First-principles data

## M-yttrium tantalate (C2/c, no. 15)
DD-r2SCANH results
calculated largest spacing between adjacent energy levels near the Fermi level: 6.452 eV
calculated HOMO-LUMO energy gap ΔE_HL: 6.452 eV
measured: optical gap 5.0 eV (single crystal, absorption edge from Tauc plots of polarized transmittance)

## WSSe (Pnnm), neutral S vacancy, 24-atom cell
DD-RSH-CAM results
calculated largest spacing between adjacent energy levels near the Fermi level: 1.002 eV
calculated HOMO-LUMO energy gap ΔE_HL: 1.002 eV
measured: WSSe (P3m1): optical gap 1.89 eV (film, 1 layer, 4 K, reflectance contrast and photoluminescence)

## Ga4Al3N7 (R3m, no. 160), O_N (site 1 of 7), O doping level: 14.3%
EV93 results
calculated largest spacing between adjacent energy levels near the Fermi level: 1.009 eV
calculated HOMO-LUMO energy gap ΔE_HL: 0.000 eV

## Ba3Sn2O7 (I4/mmm, no. 139)
MS1 results
calculated largest spacing between adjacent energy levels near the Fermi level: 2.457 eV
calculated HOMO-LUMO energy gap ΔE_HL: 2.457 eV

## RaCd2As2 (P-3m1, no. 164)
mBJ results
calculated largest spacing between adjacent energy levels near the Fermi level: 0.867 eV
calculated HOMO-LUMO energy gap ΔE_HL: 0.867 eV

## SrSi7P10 (P1, no. 1)
r2SCAN results
calculated largest spacing between adjacent energy levels near the Fermi level: 0.997 eV
calculated HOMO-LUMO energy gap ΔE_HL: 0.997 eV

## magnesium metagermanate ilmenite, Sn_Mg, 1/8 substitution
HSE06 results
calculated largest spacing between adjacent energy levels near the Fermi level: 3.071 eV
calculated HOMO-LUMO energy gap ΔE_HL: 2.750 eV
measured: undoped MgGeO3 (Pbca): optical gap 5.68 eV (polycrystal, 295 K, diffuse reflectance)

## CsNaPbF6 (P312, no. 149), neutral F_i, cell size N_atoms = 27
HSE06 results
calculated largest spacing between adjacent energy levels near the Fermi level: 4.068 eV
calculated HOMO-LUMO energy gap ΔE_HL: 4.068 eV
total magnetization of the cell: 1 μB
highest spin magnetic moment among all atomic sites: 0.507 μB

## Ba6HfO8 (Fm-3m), neutral O interstitial, 30-atom cell
DD-r2SCANH results
calculated largest spacing between adjacent energy levels near the Fermi level: 4.924 eV
calculated HOMO-LUMO energy gap ΔE_HL: 4.924 eV

## Ge11Si (C2, no. 5), As_Ge (site 1 of 6), 1/44 substitution
HSE06 results
calculated largest spacing between adjacent energy levels near the Fermi level: 0.617 eV
calculated HOMO-LUMO energy gap ΔE_HL: 0.000 eV

## InAlN2 (P3m1, no. 156)
GW (G₀W₀@r2SCAN) results
calculated largest spacing between adjacent energy levels near the Fermi level: 2.009 eV
calculated HOMO-LUMO energy gap ΔE_HL: 2.009 eV
measured: Al0.5In0.5N (alloy, wurtzite, P63mc): optical gap 2.56 eV (film, sputtered on sapphire, degenerate n-type 10^20-10^21 cm-3, Burstein-Moss shifted)

## MgZn5Te6 (P3m1, no. 156), Ga_Zn (site 2 of 5), 1/15 substitution
HSE06 results
remark: doubtful
calculated largest spacing between adjacent energy levels near the Fermi level: 1.449 eV

## Cs4KCuO2Se (P4/mmm, no. 123)
r2SCAN results
calculated largest spacing between adjacent energy levels near the Fermi level: 1.076 eV
calculated HOMO-LUMO energy gap ΔE_HL: 1.076 eV

## scheelite-type CaMoO4 (I41/a), P substituting for O, 1 in 16
DD-RSH-CAM results
calculated largest spacing between adjacent energy levels near the Fermi level: 2.722 eV
calculated HOMO-LUMO energy gap ΔE_HL: 2.722 eV
total magnetization of the cell: 1 μB
highest spin magnetic moment among all atomic sites: 0.368 μB
measured: undoped CaMoO4 (I41/a): band gap 3.87 eV (powder, optical band gap)

## zirconium germanate (ZrGeO4) (C2/c, no. 15), Ir_Ge, 1/4 substitution
HSE06 results
calculated largest spacing between adjacent energy levels near the Fermi level: 1.874 eV
calculated HOMO-LUMO energy gap ΔE_HL: 1.874 eV
total magnetization of the cell: 1 μB
highest spin magnetic moment among all atomic sites: 0.707 μB

## In7Te10 (R32, no. 155), Al_Te (site 3 of 5), 1/20 substitution
GW (G₀W₀@r2SCAN) results
calculated largest spacing between adjacent energy levels near the Fermi level: 1.142 eV
calculated HOMO-LUMO energy gap ΔE_HL: 1.142 eV